First-principles data

| crystal | space group | system | method | work function Φ [eV] | measured |
|---|---|---|---|---|---|
| LaCo9Si4 | I4/mcm | (110) surface | r2SCAN | 3.6 | - |
| Mn$_2$Rh (001) surface | Cmcm | - | r2SCAN | 4.2 | - |
| Zr5BN4 | I4/m | (001) surface | r2SCAN | 2.6 | - |
| NaCl-type PaN (100) surface | - | - | PBEsol | 2.4 | - |
| Sc3CoC4 | Immm | (100) surface | r2SCAN | 3.7 | - |
| BiInO$_2$ (10-11) surface | P6$_3$/mmc | - | r2SCAN+rVV10 | 4.5 | - |
| Ta$_3$O$_8$ (001) surface | Pmma | - | r2SCAN | 7.2 | - |
| tetragonal WSi$_2$ (103) surface | - | - | r2SCAN | 4.5 | WSi2 (I4/mmm): work function = 4.62 eV |
| Ti$_6$PtGa (111) surface | Pm-3 | - | r2SCAN | 3.6 | - |
| Pb (111) surface | Fm-3m | - | r2SCAN | 3.6 | work function = 3.8 eV ((111) face, 78 K, constant-current STS of field emission resonances) |
| La$_6$Ir$_2$O (100) surface | P2$_1$/c | - | r2SCAN | 2.7 | - |
| Ti$_2$Ni$_3$Zn (10-10) surface | P-3m1 | spin polarization neglected | PBEsol | 4.3 | - |
| GeSiTe$_3$ (0001) surface | P-31m | - | r2SCAN+rVV10 | 5.1 | - |
| Ti$_3$Zn$_2$N (310) surface | P4$_1$32 | - | PBEsol | 4.0 | - |
| BaPd$_3$P$_2$ (100) surface | C2/m | - | r2SCAN | 4.1 | - |
| Fe4Ni | I4/m | (312) surface | r2SCAN | 4.2 | - |
| PtO (211) surface | P4$_2$/mmc | - | r2SCAN+rVV10 | 6.0 | - |
| RbZnSn3 | Cmcm | (011) surface | r2SCAN | 3.5 | - |
| PbSc$_3$N$_2$ (10-12) surface | P6$_3$/mmc | - | r2SCAN+rVV10 | 3.2 | - |
| V$_5$Co (100) surface | Cmmm | - | r2SCAN | 3.8 | - |
| Zr$_2$MnFe$_3$ (10-10) surface | P6$_3$/mmc | - | r2SCAN | 3.7 | - |
| Rb$_2$NaAu$_7$ (201) surface | Cmmm | - | r2SCAN | 3.2 | - |
| Ti$_6$IrGa (110) surface | Pm-3 | - | r2SCAN | 3.4 | - |
| PtIn (101) surface | C2/m | - | r2SCAN | 4.6 | - |
| NaIn$_8$ (100) surface | I4/mmm | - | r2SCAN | 3.5 | - |
| LaGe (021) surface | Cmcm | - | r2SCAN | 2.2 | - |
| ScMo$_2$O$_6$ (20-1) surface | P2$_1$/c | - | r2SCAN | 5.0 | - |
| SrAg$_3$Sb$_2$ (0001) surface | P-3m1 | - | r2SCAN | 4.7 | - |
| Ti$_5$Fe$_3$ (104) surface | P4/mmm | - | r2SCAN | 4.4 | - |
| MnTi3Se6 | R-3 | (2-1-13) surface | r2SCAN | 5.0 | - |
| CaSc$_4$O$_6$ (010) surface | C2/m | - | r2SCAN | 2.8 | - |
| SrRh2 | Fd-3m | (311) surface | r2SCAN | 3.1 | - |